[WC] Co1 F6 Ga1 (R-3), cell parameters taken from CrCoF6: magnetization M = 0.5 μ_B/atom
[r²SCAN+SOC] Co1 Ta1 (Pm-3m), biaxially strained by -1% in the (001) plane (remark: not the ground state): magnetization M = 0.9 μ_B/atom
[HSE06] Mg4VO5 (I4/m), spins 120° spiral: magnetization M = 0.0 μ_B/atom
[r²SCAN+SOC] Ga1 Gd4 Hg2 Pt1 (Pmmm): magnetization M = 3.7 μ_B/atom
[PBEsol+SOC] diiron silicide (P-62m), under 6 GPa pressure: magnetization M = 1.1 μ_B/atom
[AM05] Mn4HgGaC2 (P-6m2), spins ferromagnetic: magnetization M = 1.0 μ_B/atom
[PBEsol] Ni5 Ru1 (Amm2): magnetization M = 0.5 μ_B/atom
[N12] FeCoSi (Pnma), -1.2% biaxial strain in the (010) plane: magnetization M = 0.1 μ_B/atom
[PBEsol] NiGaSi2O6 (R3): magnetization M = 0.1 μ_B/atom
[PBEsol] Co1 Fe1 Ni1 Pt1 (Pmmm): magnetization M = 1.4 μ_B/atom; vs expt.: Fe0.25Co0.25Ni0.25Pt0.25 (alloy, Fm-3m): saturation moment per atom 1.464 μB (magnetization isotherm at 50 K)
[WC] Co3 Pt2 (P-3m1): magnetization M = 1.1 μ_B/atom
[WC] Al2 Cr1 Fe2 Ir2 Ti1 (P-4m2) (remark: not the ground state): magnetization M = 0.3 μ_B/atom
[PBEsol] O4 Rb3 Rh1 (I4/mmm), -1% strain applied along the [100] axis: magnetization M = 0.2 μ_B/atom
[r2SCAN] Ca1 O3 Rh1 (Cmcm): magnetization M = 0.2 μ_B/atom
[MVS] Co4Cu (I4/m): magnetization M = 1.5 μ_B/atom
[PBEsol] TaMnIr2 (Pmmm), +1.5% biaxial strain in the (001) plane, other dimensions held (remark: not the ground state): magnetization M = 0.0 μ_B/atom
[r2SCAN] Ge1 Mn2 (P63/mmc), -1% strain applied along the [0001] axis: magnetization M = 1.9 μ_B/atom
[HSE06] dicobalt germanide (Pnma), in the ferromagnetic phase: magnetization M = 0.8 μ_B/atom
[GAM] C4 Cr2 Nb1 Ta1 (R-3m), R-3m-ordered, unlike-pair fraction 40%: magnetization M = 0.5 μ_B/atom
[PBEsol+SOC] As2 Fe1 U1 (P4/nmm) (remark: doubtful): magnetization M = 0.0 μ_B/atom
[r2SCAN] Ag1 Al5 Co1 (R3m) (remark: doubtful: two programs disagree under PBEsol): magnetization M = 0.1 μ_B/atom
[r²SCAN+rVV10] MnB4 (Immm), spins 120° spiral: magnetization M = 0.0 μ_B/atom
[rev-vdW-DF2] VPt2S2Se4 (P3m1), spins ferromagnetic: magnetization M = 0.1 μ_B/atom
[AM05] bismuth manganite (C2/c), ferromagnetic (100) planes stacked antiferromagnetically: magnetization M = 0.2 μ_B/atom; vs expt.: BiMnO3 (C2/c): net moment 0.78 μB/atom (at 5 K)